TlBiS4 [Pcca], temperature: 900, bands: hse06, doping: 19; Boltzmann transport with scattering in proportion to the density of states (r2SCAN's bands fitted to HSE06's, with spin-orbit coupling); Seebeck coefficient at 900 K and an electron concentration of 10¹⁹ cm⁻³ (scattering rate proportional to the DOS): -165 uV/K; Seebeck coefficient at 900 K and a hole concentration of 10¹⁹ cm⁻³ (scattering rate proportional to the DOS): 192 uV/K
Sn2GeSi [I-42d], (001)-oriented surface; DFT (r2SCAN) (remark: may be polar); surface energy per unit area: 0.9 J/m^2
ZnBeS2 [Pmn2_1]; DFT (r2SCAN); formation energy: -1.1 eV/atom
CaBeO2 [P3121], temperature: 300; Boltzmann equation in PET-MAD, on a structure that the potential relaxed and DFT didn't; κC/(κP + κC) at 300 K (phonon BTE, ML potential): 5.87 %; four-phonon scattering fraction for heat-carrying phonons at 300 K (BTE, MLIP): 3.5 %; phonon mean-free-path at a normalised accumulated thermal conductivity of 0.5 at 300 K (Peierls–Boltzmann equation, ML interatomic potential): 47.5 nm; phonon thermal conductivity along a at 300 K from the BTE with MLIP force constants: 7.91 W/m·K; κph,b (300 K, MLIP + BTE): 7.91 W/m·K; κph ∥ c (300 K, BTE, ML potential): 9.35 W/m·K
Li2SnSe2Cl2 [R-3m], neutral V_Se; DFT (r2SCAN); total magnetic moment change ΔM upon vacancy formation: 0.00 μB
Sr14Ge11N6 [Pmmn]; r2SCAN+rVV10; crystal density: 4.68 g/cm3; energy above the convex hull of competing phases: 4 meV per atom; cohesive energy per atom: 4.07 eV/atom; electronic DOS g(EF): 0.12 per eV per atom
LuAlO3 [Ia-3]; DFT (r2SCAN); crystal density: 7.39 g/cm3; energy above the convex hull of competing phases: 43 meV per atom; cohesive energy per atom: 6.86 eV/atom; vs experiment: LuAlO3 (perovskite, Pnma): density = 8.3 g/cm³ (single crystal, Ce-activated)
Pd3Au2Cd [P-3m1]; DFT (r2SCAN); magnetization M: 0.0 μB/atom
Rh3IrS6 [P-1], temperature: 900, bands: hse06, carriers: holes, doping: 19; strained cells' levels (r2SCAN, without spin-orbit coupling); valence-band deformation potential: 2.4 eV
Cu2Ti3O8 [C2/m]; r2SCAN+U; shear modulus G: 67 GPa; elastic modulus (E): 175 GPa
Y4Rh7As6 [Im-3m]; Meep, on r2SCAN; wire-grid polarizer extinction ratio at 365 nm: 26.5 dB; WGP transmittance at 365 nm: 65 %
PbO2 [I4/m]; DFT (r2SCAN); formation energy: -0.9 eV/atom; vs experiment: PbO2 (tetragonal, P42/mnm): formation enthalpy = -277.4 kJ/mol (298 K)
TiNi6Be2Ga3 [P4mm]; DFT (r2SCAN); crystal density: 7.82 g/cm3; energy above the convex hull of competing phases: 72 meV per atom; cohesive energy per atom: 4.46 eV/atom; electronic DOS g(EF): 0.49 per eV per atom
NaZnSb [P4/nmm]; Boltzmann equation in the hybrid HSE06 (remark: without scattering by electrons); κph anisotropy ratio (max/min, 300 K, HSE06-BTE): 2.34; HSE06 Boltzmann-transport lattice thermal conductivity κl along the poorest-conducting direction at 300 K: 0.91 W/m·K; κl,avg (HSE06, T = 300 K): 1.73 W/m·K; vs experiment: thermal conductivity = 1.5 W/(m K) (polycrystal, 100% dense, 295 K, less the electrons' part, total less Wiedemann-Franz part)
In5Ge5Si5AsP4 [Pmn2_1]; r2SCAN+rVV10; average volume per atom: 23 A^3/atom
KBiTe2 [R-3m], carriers: electrons, per-atom: 0.05; DFT (r2SCAN); superconducting critical temperature Tc with 0.05 added electrons per atom in r2SCAN: 0.1 K; anisotropic Tc at a doping of 0.05 electrons per atom (r2SCAN): 0.2 K; λ (r2SCAN, electron doping of 0.05 e/atom): 0.39; Allen-Dynes logarithmic average frequency ωln for n-type doping of 0.05 carriers per atom, calculated with r2SCAN: 4.6 meV
W3Si2O13 [R-3]; r2SCAN, of the electrons alone, at long wavelengths; optical index n: 2.123; birefringence Δn: 0.328
LiBO2 [R-3m], (01-12)-oriented surface; DFT (r2SCAN); surface energy per unit area: 0.1 J/m^2
Al3AsSe3 [R3m], temperature: 300; Boltzmann equation in r2SCAN+rVV10; direction-averaged lattice thermal conductivity κL at 300 K from dispersion-corrected r2SCAN: 14.9 W/m·K; smallest principal value of the lattice thermal conductivity tensor at 300 K from the Boltzmann transport equation with r²SCAN: 14.26 W/m·K; κL,max/κL,min at 300 K (r2SCAN, BTE): 1.14; average frequency-normalised phonon linewidth at 300 K (Boltzmann transport, r2SCAN): 0.59 %; coherence fraction κC/(κP + κC) at 300 K from r2SCAN BTE calculations: 0.78 %
BaMn2Sn2 [I4/mmm]; DFT (r2SCAN); formation energy: -0.4 eV/atom
CsCuO2 [Cmcm], temperature: 300; r2SCAN+U; c-axis lattice thermal conductivity at 300 K from the Boltzmann transport equation with r2SCAN+U: 11.67 W/m·K
Nb4As3N [P6_3/mmc], (11-20)-oriented surface; DFT (r2SCAN); surface energy per unit area: 1.9 J/m^2
Sc8Hf3TaN12 [C2/m]; DFT (r2SCAN); ρλ figure of merit: 12.7 10⁻¹⁶ Ω m²; ρλ along the best axis: 12.0 10⁻¹⁶ Ω m²; resistivity–mean free path product along the least favorable axis: 13.8 10⁻¹⁶ Ω m²; transport spin polarisation Pt (negative for minority spin): 0.00 %
MgGa2GeN4 [I-42m], temperature: 300, bands: hse06, carriers: holes, doping: 19; perturbation theory (r2SCAN); AMSET input high-frequency relative permittivity: 5.1
Cu2MoO4 [P2/c], temperature: 900, bands: hse06, carriers: holes, doping: 19; AMSET without the carriers' screening of phonons (r2SCAN's bands fitted to HSE06's, with spin-orbit coupling); Seebeck coefficient calculated with AMSET at 900 K and a hole concentration of 10¹⁹ cm⁻³: 639 uV/K; maximum p-type power factor at 900 K from AMSET: 9.2 μW/(cm K²); (S²σ)_max for hole doping along the highest-PF axis (AMSET, T = 900 K): 16.9 μW/(cm K²); best-to-worst-axis S²σ ratio at 900 K from AMSET, at the hole concentration that maximises the best-axis S²σ: 6.7; figure of merit zT at 900 K and optimal hole doping, using an assumed value of κl: 0.68
Ca2Y6SbSe7 [Fm-3m]; DFT (r2SCAN); spectral width of the hyperbolic region: 0.00 eV; chroma C*: 28; CIE L*: 42; a* (redness/greenness): 28; colour coordinate b*: -6; smallest principal value of ħω_p: 3.34 eV
Li2Ag4Te3 [P3m1]; r2SCAN+D4; formation energy: -0.4 eV/atom
MgTi2N3 [P-3m1], double counting: following, bands: r2scan, kelvin: 600, wavelength: 633; r2SCAN+DMFT at 600 K with no U on the anions, paramagnetic, from the conductivity under 0.5 eV; ħω_p (DMFT, σ(ω) integrated from 0 to 0.5 eV): 3.70 eV
Ge3SiO8 [Cmmm]; G0W0 from r2SCAN, with spin-orbit coupling where it matters, at 300 K; m*_DOS (holes, G0W0): 1.35 m_0
YZrTaN4 [Pnma]; DFT (PBEsol); magnetization M: 0.0 μB/atom
KSc4B4O2N [P-3m1], spin-orbit: if heavy; phonons alone in r2SCAN, at 300 K; r2SCAN electron-phonon resistivity at 300 K, SOC-corrected where applicable: 74.17 micro-ohm cm; r2SCAN electron mean free path at 300 K, including any spin-orbit correction: 4.5 nm
Si2Te3 [C2], temperature: 300; r2SCAN+rVV10; c-axis lattice thermal conductivity at 300 K from the Boltzmann transport equation with r2SCAN: 0.59 W/m·K